Experiment gives unstrained CuWO4 (P-1) a highest zone-centre phonon of 906 cm⁻¹ (single crystal, Raman scattering). r2SCAN meta-GGA predicts that monoclinic wolframite-type CuWO$_{4}$ (P2/c) ((010) biaxial strain, ε = +3%) (remark: not the ground state; without LO-TO splitting) has a highest-frequency Γ mode without LO–TO splitting of 914 1/cm.

BEEF-vdW predicts that Ga$_{3}$BP$_{4}$ (R3m) has an average volume per atom of 18.7 Å3/atom.

rVV10 gives the titanium tin telluride TiSnTe$_{4}$ (P3m1) ((0001) biaxial strain, ε = -0.75%) a min. optical phonon freq. at Γ (imag. as negative) of 15.00 1/cm.

DFT (PBEsol) gives the strontium bismuth titanium oxide SrBi$_{2}$TiO$_{6}$ (R3) (P = 4 GPa) (remark: without LO-TO splitting) a highest-frequency Γ mode without LO–TO splitting of 639 1/cm.

DFT (PBEsol) gives Ba$_{5}$SrTe$_{2}$Se$_{4}$ (C2/m) a min. optical phonon freq. at Γ (imag. as negative) of 49.05 1/cm, a mean clamped-ion dielectric constant of 5.841 and a n$_{∞}$ (orientational average) of 2.417.

AM05 predicts that intermetallic MnMoCo$_{2}$ (P4/mmm) has an average volume per atom of 11.3 Å3/atom.

As measured, MgTa2O6 (P42/mnm) has a volume of 11.38 Å³/atom (diffraction). HISS predicts that MgTa2O6 (Amm2) has an average volume per atom of 17.0 Å3/atom.

r²SCAN+D3(BJ) gives Al$_{2}$SSe$_{2}$ (Cc) a static k value of 8.2.

HSE06 hybrid DFT gives intermetallic CaAuCd$_{3}$ (I4mm) a min. optical phonon freq. at Γ (imag. as negative) of 59.29 1/cm.

LDA (VWN) predicts that the scandium hafnium tin carbide Sc$_{2}$HfSnC (P4/mmm) has an electronic density of states near the Fermi level (within about 0.2 eV) of 0.523 states/eV per atom.

DFT (PBEsol) predicts that ZrMn$_{2}$Ti$_{3}$Nb$_{3}$Au$_{3}$ (Cmm2) has an electronic density of states near the Fermi level (within about 0.4 eV) of 0.955 states/eV per atom, a spin polarization near E$_{F}$ of -7.44 %, a maximum zone-centre vibrational frequency of the computational cell of 258.5 1/cm, a maximum local spin moment of 2.446 Bohr magnetons and an energy of mixing ΔE$_{mix}$ (reference states: MnTiNbAu and ZrTiNbAu, both in space group P4mm) of 33.21 meV/atom.

rMS-RPBEl predicts that the titanium zinc silicide Ti$_{2}$ZnSi (P4/mmm) has an electronic density of states near the Fermi level (within about 0.2 eV) of 0.637 states/eV per atom and a mean Fermi velocity ⟨v$_{F}$⟩ of 3.822 10⁵ m/s.